Calculated properties

* VNi5 [Cmmm], -3% uniaxial strain along [001]: r²SCAN lattice parameter a 3.543 Å, cell parameter along the b axis 10.54 Å, unit-cell edge length c 3.427 Å, D_calc 8.941 g/cc, mean nearest-neighbour (NN) spacing 2.442 Å, minimum first-shell distance around Ni 2.429 Å
* In1 Ni1 Pd4 [Cmmm, No. 65], pressure: 1.5 GPa: r²SCAN lattice parameter a 3.996 Å, cell parameter along the b axis 11.16 Å, unit-cell edge length c 3.992 Å, D_calc 11.18 g/cc, mean nearest-neighbour (NN) spacing 2.698 Å, minimum first-shell distance around Pd 2.697 Å
* Ba1 Pb3 [R3̄m, No. 166], biaxially strained by -1.6% in the (0001) plane: r²SCAN lattice parameter a 7.303 Å, unit-cell edge length c 26.06 Å, D_calc 9.421 g/cc, mean nearest-neighbour (NN) spacing 3.375 Å, minimum first-shell distance around Pb 3.176 Å, d_max from Pb to its first coordination shell 4.127 Å [experiment: unstrained Ba1 Pb3 (Mg3In type, R-3m): density = 9.62 g/cm³ (single crystal, X-ray density, single-crystal X-ray diffraction); unstrained Ba1 Pb3 (R-3m): a = 7.291, c = 25.644 Å (diffraction)]
* Ge6SSe3Te2 [P3m1], +1% biaxial strain in the (0001) plane: HSE06 lattice parameter a 4.028 Å, unit-cell edge length c 20.75 Å, D_calc 5.468 g/cc, mean nearest-neighbour (NN) spacing 2.693 Å, minimum first-shell distance around Ge 2.593 Å, strain along the (0001) plane normal -1.281 %
* Te6 Ti3 V1 [R3̄, No. 148]: r²SCAN lattice parameter a 6.770 Å, unit-cell edge length c 19.65 Å, D_calc 6.133 g/cc, mean nearest-neighbour (NN) spacing 2.790 Å
* C3H2F6O4S2 [P21], at 2 GPa: HSE06+D3 lattice parameter a 4.983 Å, cell parameter along the b axis 8.806 Å, unit-cell edge length c 8.787 Å, D_calc 2.454 g/cc, mean nearest-neighbour (NN) spacing 1.315 Å, minimum first-shell distance around S 1.412 Å [experiment: C3H2F6O4S2 (P21): a = 5.429, b = 9.24, c = 9.298 Å (294 K, X-ray diffraction, on the paper's own axes)]
* N5 Nb4 Ti1 [C2/m, No. 12], pressure: 12 GPa: r²SCAN lattice parameter a 10.23 Å, cell parameter along the b axis 3.016 Å, unit-cell edge length c 7.554 Å, D_calc 8.008 g/cc, mean nearest-neighbour (NN) spacing 2.127 Å, minimum first-shell distance around Ti 2.064 Å
* Mg3 O8 P2 [Cmce, No. 64], biaxially strained by -1% in the (001) plane: r²SCAN lattice parameter a 5.825 Å, cell parameter along the b axis 10.79 Å, unit-cell edge length c 7.968 Å, D_calc 3.485 g/cc, mean nearest-neighbour (NN) spacing 1.648 Å, minimum first-shell distance around P 1.532 Å [experiment: unstrained Mg3 O8 P2 (farringtonite, P21/c): density = 2.76 g/cm³ (calculated X-ray density)]
* Au1 Ni5 [C2/m, No. 12], pressure: 16 GPa: GGA-PBEsol lattice parameter a 8.164 Å, cell parameter along the b axis 2.544 Å, unit-cell edge length c 6.877 Å, D_calc 12.49 g/cc, mean nearest-neighbour (NN) spacing 2.391 Å, mean bond length between the Ni site and its 12 nearest neighbours 2.477 Å
* Al5 Ni3 [C2/m, No. 12]: r²SCAN lattice parameter a 10.53 Å, cell parameter along the b axis 2.808 Å, unit-cell edge length c 8.736 Å, D_calc 4.997 g/cc, mean nearest-neighbour (NN) spacing 2.461 Å, conventional-cell β 126.8 °
* Cr1 P4 V3 [Pm, No. 6], biaxially strained by +2% in the (001) plane: r²SCAN lattice parameter a 5.545 Å, cell parameter along the b axis 3.217 Å, unit-cell edge length c 5.981 Å, D_calc 5.116 g/cc, mean nearest-neighbour (NN) spacing 2.324 Å, minimum first-shell distance around P 2.299 Å
* CaGaNO [Pca21]: HSE06 lattice parameter a 5.915 Å, cell parameter along the b axis 7.161 Å, unit-cell edge length c 5.290 Å, D_calc 4.144 g/cc, mean nearest-neighbour (NN) spacing 2.020 Å